Formula; Symmetry; Functional; Bulk modulus B0 [GPa]; measured
InGa2As3; P63mc, #186; PET-OMat-S+D3(BJ) (machine-learned potential); 60; -
NbAs; I41md; DFT-PBE; 162; bulk modulus 179.6 GPa (tetragonal, powder, 300 K, high-pressure XRD)